First-principles data

We ran BEEF-vdW on Ge₈Si₅C₃ (space group Cm, No. 8) and found that its density of states within about 0.4 eV of the Fermi level is 0.103 states/eV per atom.
When a Mo substitutional on In (Mo_In) in wolframite-type InNbO₄ (substituted fraction x = 1/4) is calculated with HSE06 (remark: doubtful), the calculated widest gap near the Fermi level is 2.193 eV.
When the (010) surface of HfO2 (space group Pbcn) (11.4 Å film) is calculated with HSE06, the calculated smallest direct gap is 5.785 eV. When bulk HfO2 (monoclinic, P21/c) is measured, the smallest direct gap is 5.61 eV (powder, 300 K, diffuse reflectance).
We ran r2SCAN on a neutral Se-on-Te antisite in Zn3Se2Te (space group P3m1) (24-atom cell, from the pure elements) and found that its formation energy is -0.66 eV.
When the (001) surface of NiWO4 (space group P21/c) (5.0 Å film) is calculated with r²SCAN+SOC, the largest spin moment on one atom is 1.651 μB and the largest orbital moment on one atom, in size is 0.094 μB.
When MnNiF₆ (112̄0) (space group R3̄, No. 148) (slab thickness = 4.9 Å) is calculated with PBEsol, the ionization potential is 7.88 eV.
We ran LDA on Ge substituting for B in a sheet of AgBSe2 (1 in 8) (remark: doubtful) and found that its net spin moment of the cell is 0.000 μB and its largest spin moment on one atom is 0.000 μB.
We ran TASK on an ultrathin sheet of ScInS₃ and found that its ionization potential is 6.90 eV.